Calculated properties

Calculations on cubic perovskite TaKO3 (geometry: r2SCAN) with r2SCAN with spin-orbit coupling, by independent particles and with the shift to HSE06's gap, where absorption reaches 1 per μm (remark: by direct transitions alone, 0.65 eV above the indirect gap) yield a computed optical gap E_opt of 4.08 eV. As measured, it has a band gap of 3.5 eV (perovskite, approximate).
Calculations on Re2C (P6_3/mmc) with BLYP yield a bulk modulus B of 357 GPa. Experiment gives it a bulk modulus of 405 GPa (powder XRD under compression).
Calculations on CdHgSBr (Cmmm) with BEEF-vdW yield a computed band gap of 0.0 eV. As measured, CdHgSBr (orthorhombic) has a band gap of 2.41 eV.
Calculations on Cd4As2Br3 (Pa-3) with DFT-PBEsol yield a formation energy of -0.5 eV atom⁻¹.
Calculations on Sc2Co (I4/mcm) with PBE+D3 yield a spin moment per Sc atom of 0.00 Bohr magnetons and a spin moment per Co atom of 0.00 Bohr magnetons.
Calculations on InZr2C MAX phase (P6_3/mmc) with r2SCAN+D4 yield an average volume per atom of 18 A^3/atom.
Calculations on ZrSe3 (P21/m) (on the r2SCAN+rVV10 structure) with HISS yield a computed band gap of 1.4 eV. In experiments on it, the optical gap is 1.2 eV (ZrSe3 type, optical absorption).
Calculations on Zr2Ga (I4/mcm) with r2SCAN+D3 yield an average volume per atom of 20 A^3/atom. In the lab, Zr2Ga (I4/mcm) shows a volume of 20.39 Å³/atom (diffraction).
With DFT-HSE06, we obtain for FeI2 (P-3m1) (remark: in its own antiferromagnetic order) a net spin moment of 0.0 μB/atom.
Calculations on hexagonal TiB2 with r2SCAN+D4 yield a C33 of 476 GPa, a C44 of 275 GPa and a C66 of 312 GPa. As measured, TiB2 (P6/mmm) has a C33 of 440 GPa (single crystal), a C44 of 260 GPa (single crystal, dynamic resonance) and a C66 of 299 GPa (single crystal, 300 K, rectangular parallelepiped resonance).
Calculations on NdB4 (P4/mbm) with B3LYP yield a formation energy of -0.6 eV atom⁻¹. Experiment gives it a formation enthalpy of -266 kJ/mol (give or take 0.016, at 298 K).
Calculations on Fe5Y3O12 (Ia-3d) with DFT-HSE06 yield a rigidity modulus μ of the isotropic aggregate of 78.8 GPa, an effective isotropic Young modulus Y of 204 GPa, a ν_iso of 0.293, a C11 of 270 GPa, a C12 of 112 GPa and a C13 of 112 GPa. When Fe5Y3O12 (Ia-3d) is measured, the shear modulus is 77.4 GPa (garnet, 298 K, Hill average of single-crystal stiffnesses), the Young's modulus is 206 GPa, the Poisson's ratio is 0.295 (garnet, 298 K, Hill average of single-crystal stiffnesses), the C11 is 268 GPa (298 K, ultrasonic velocities) and the C12 is 110.6 GPa (298 K, ultrasonic velocities).
With PBE0, we obtain for Zn2PN3 (Cmc2_1) an a of 9.351 Å, a unit-cell parameter b of 5.458 Å and a lattice parameter c of 4.923 Å. Measurements on it find a = 9.418, b = 5.44, c = 4.948 Å (powder X-ray diffraction, on the paper's own axes).
With PBE0, we obtain for natisite-type TiLi2GeO5 an ion-clamped dielectric constant of 3.27.
Calculations on SbSBr (Pnma) with r2SCAN+rVV10 yield a formation energy of -0.5 eV atom⁻¹.
Calculations on VPbO3Cl (Pnma) with r2SCAN0 yield a formation energy of -2.1 eV atom⁻¹.